First-principles data

tetragonal BaCN₂ by HSE06 => theoretical least direct gap 4.03 eV, theoretical band gap with spin-orbit coupling 3.86 eV
Ta₂BaO₆ (#162), hydrogen at an interstitial site by the study of a defect (r²SCAN, against HSE06's band edges) => defect's formation energy in mid-gap, under the growth that favours it 0.63 eV
CdCs₂Te₂ (#72) by r²SCAN+rVV10 => energy of formation -1.09 eV per atom
ThAgAsO (R-3m) by HSE06 => theoretical band gap 1.36 eV
SnHf₃O₈ (#3) by r²SCAN => static permittivity 18.6 [measured: SnHf3O8 (alloy, Pbcn): static permittivity = 13 (dielectric measurement)]
Zn2PdO4 (P4122), (110) surface by r²SCAN => ionization potential 6.04 eV
ReScN₃ (#161), treated as non-magnetic by r²SCAN => energy of formation -0.77 eV per atom
TiGeF₆ (#1) by r²SCAN+rVV10 => electron self-trapping energy 1.53 eV, depth of the self-trapped electron's level 3.12 eV
B₅C₆N₅ (#9), (110) surface by r²SCAN => surface energy 0.68 J/m²
Mo₇Li₅N₁₂ (#36) by r²SCAN => density 6.46 g/cm³, energy above competing phases 9 meV/atom, cohesive energy 5.14 eV/atom, states at Fermi level 0.12 per eV per atom
BeMg₃Te₄ (#121) by G0W0 with spin-orbit coupling => theoretical band gap 3.71 eV
Bi₃Sr (#221) by r²SCAN+rVV10 => density 9.38 g/cm³, energy above competing phases 35 meV/atom, cohesive energy 2.91 eV/atom, states at Fermi level 0.42 per eV per atom
TiHf₂SrN₄ (#166) by r²SCAN => volume 12.3 Å³ per atom
ScO(NO3) (I4) by r²SCAN+rVV10 => energy of formation -1.76 eV per atom
K3VS4 (Pnma) by r²SCAN+rVV10 => theoretical band gap 1.84 eV
CaBaCsH₃S (#129) by HSE06 => theoretical band gap 3.77 eV
Ta₂Hf₄RbN₉ (#63) by r²SCAN => net moment 0.00 μB per atom
Pt₃Pd₂ (#166) by r²SCAN => shear modulus 56 GPa, Young's modulus 155 GPa
Cd₂Ag₂P₃S₉ (#12) by HSE06 => theoretical band gap 2.75 eV
Ga₃Fe₅ (#65) by r²SCAN => largest atomic moment 2.78 μB, magnetisation 1.50 T, size of the spin polarisation at Fermi level 12 %, lead of parallel spins over the best other order 74 meV per magnetic atom
Sn₃MgO₇ (#9) by HSEsol => volume 11.3 Å³ per atom
Cs2TlBiO3 (P213) by HSE06 => theoretical least direct gap 2.71 eV, theoretical band gap with spin-orbit coupling 2.12 eV, density 6.15 g/cm³, energy above competing phases -31 meV/atom
Al₄Ag₂Ti₃ (#139) by r²SCAN => energy of formation -0.32 eV per atom
ZnAl3GeN5 (P21) by HSE06 => energy of formation -1.00 eV per atom